First-principles data

Pt [Fm-3m] was studied in LAK, where its D(E) averaged from about 0.2 eV below to about 0.2 eV above E$_F$ equals 1.871 states/eV per atom, its mean carrier speed at the Fermi energy equals 4.002 10⁵ m/s, its G$_{VRH}$ equals 30.65 GPa, its Hill-averaged Young's modulus equals 87.68 GPa, its C11 equals 248.3 GPa and its C12 equals 190.0 GPa. In the lab, it shows a shear modulus of 64 GPa (approximate, depends on sample preparation), a Young's modulus of 168 GPa (fcc), a C11 of 347 GPa (cubic, single crystal, 298 K) and a C12 of 251 GPa (cubic, single crystal, 298 K). A nanosheet of niobium selenide (NbSe$_2$) (-1.2% biaxial strain in its plane) was studied in DFT-PBE, where its D(E) averaged from about 0.2 eV below to about 0.2 eV above E$_F$ equals 0.879 states/eV per atom, its E$_{strained}$ − E$_{unstrained}$ equals 3.762 meV atom⁻¹ and its mean normal membrane stress (tension positive) equals -1.495 N/m. Within DFT-PBE, tin silicide (SnSi$_3$) [P3m1] is found to have a lowest ω$_{opt}$(Γ) (< 0 if imaginary) of 68.56 cm-1. Within DFT (r2SCAN), the Co-In-Bi compound Co$_2$InBi [P2$_1$] (at 4 GPa) is found to have a calculated band gap E$_g$ of 0.00 eV. Within DFT-PBE, H1 In1 O2 [Pmn2$_1$] (at 10 GPa) is found to have a calculated band gap E$_g$ of 2.28 eV. As measured, H1 In1 O2 (Pmn21) has an optical gap of 3.7 eV (at an unstated temperature, by diffuse reflectance, on a powder). Within LAK, the Li-Cu compound LiCu [Pm$\bar{3}$m] is found to have a volume of 13.0 Å³ per atom. Within DFT-PBEsol, ScRuBi2O6 [No. 146] is found to have a magnetization M of 0.10 Bohr magnetons per atom. Within WC, In2GaAlN4 [P3m1] (P3m1 order with 10% unlike pairs) is found to have a calculated band gap E$_g$ of 0.28 eV. Within RPBE, L12 LaPd$_3$ is found to have a D(E) averaged from about 0.2 eV below to about 0.2 eV above E$_F$ of 0.255 states/eV per atom and a mean carrier speed at the Fermi energy of 7.292 10⁵ m/s. cesium strontium iodide (CsSrI$_3$) [Pm$\bar{3}$m] was studied in AM05, where its G$_{VRH}$ equals 6.89 GPa, its Hill-averaged Young's modulus equals 18.17 GPa, its C11 equals 39.89 GPa, its C12 equals 5.04 GPa and its C44 equals 3.28 GPa. Within BLYP, CaCH$_2$S$_3$Cl [C2/m] is found to have a harmonic mean of the directional hole effective masses of 1.120 m_0. Within DFT-PBEsol, epsilon-FeSi [P213] is found to have a lowest ω$_{opt}$(Γ) (< 0 if imaginary) of 214.6 cm-1. Ge2 S1 Se1 [P2$_1$/m] (-2.4% uniaxial strain along [100]) was studied in PW91, where its harmonic mean of the directional hole effective masses equals 0.499 m_0. cobalt platinum germanide (CoPt$_3$Ge$_4$) [Pm] was studied in MACE-MPA-0 (machine-learned potential), where its B$_0$ equals 150 GPa. Ca2 O4 Si1 [P2$_1$/c] (-1.5% uniaxial strain along [100]) was studied in DFT-PBEsol, where its electron effective mass m* equals 0.47 m_0. Within TPSS, titanium vanadium oxide (Ti$_3$VO$_8$) [Cmmm] (+2.4% biaxial strain in the (001) plane, other dimensions held) is found to have a largest local magnetic moment (spin contribution) of 0.867 Bohr magnetons.